Computed values

With optB86b-vdW, we obtain for stannite copper manganese tin selenide (space group I-42m) (remark: doubtful: it includes the strain energy of another functional's geometry) a ΔHf of -0.3 eV atom⁻¹.

With DFT-LDA, we obtain for ordered Hf0.75Ti0.25N (space group Pm-3m) (remark: doubtful: it includes the strain energy of another functional's geometry) a ΔHf of -2.4 eV atom⁻¹.

With DFT-LDA, we obtain for CdCl2 (space group Pnnm) a ΔHf of -1.2 eV atom⁻¹. Experimentally, CdCl2 (R-3m) has a formation enthalpy of -389 kJ/mol (298 K).

With MACE-MPA-0 (machine-learned potential), we obtain for Cd2As2O5 (space group P-3m1) (remark: doubtful: it includes the strain energy of another functional's geometry) a ΔHf of -0.9 eV atom⁻¹.

Calculations on half-Heusler TaFeSb (space group F-43m) with DFT (PBEsol) yield a ΔHf of -0.3 eV atom⁻¹.

With SevenNet-l3i5 (machine-learned potential), we obtain for Al5PAs3Sb (space group R3m) a ΔHf of -0.4 eV atom⁻¹.

Calculations on alpha-Bi2Pd (space group C2/m) (initial space group P-1) with r²SCAN+D3(BJ) yield a ΔHf of -0.2 eV atom⁻¹.

Calculations on cesium telluride (space group P63/mmc) with DFT (PBE) (remark: doubtful: it includes the strain energy of another functional's geometry) yield a ΔHf of -1.0 eV atom⁻¹. Experiment gives Cs2Te (Pnma) a formation enthalpy of -363 kJ/mol (at 298.15 K, by solution calorimetry).

Calculations on Ga2TeSe (space group R3m) with revPBE+D3(BJ) yield a ΔHf of -0.4 eV atom⁻¹.

Calculations on HfCrW (space group Imma) with SevenNet-0 (machine-learned potential) yield a ΔHf of -0.2 eV atom⁻¹.

Calculations on SrCaFeNbO6 (space group F-43m) with SCAN (remark: doubtful: it includes the strain energy of another functional's geometry) yield a ΔHf of -2.8 eV atom⁻¹.

Calculations on CdHgZn2S4 (space group P3m1) with DFT (r2SCAN) yield a ΔHf of -0.7 eV atom⁻¹.

Calculations on Cd2SnS2Se (space group P3m1) with DFT (PBE) yield a ΔHf of -0.4 eV atom⁻¹.

With DFT (r2SCAN), we obtain for Pb3HfZr2O9 (space group Cmmm) a ΔHf of -2.7 eV atom⁻¹.

Calculations on Bi2O3 (space group P-421c) with DFT (PBE) (remark: doubtful: it includes the strain energy of another functional's geometry) yield a ΔHf of -1.2 eV atom⁻¹. As measured, Bi2O3 (P21/c) has a formation enthalpy of -573.9 kJ/mol.

Calculations on Au3Pd2Cu2Al2 (space group P3m1) with DFT (PBE) (remark: doubtful: it includes the strain energy of another functional's geometry) yield a ΔHf of -0.4 eV atom⁻¹.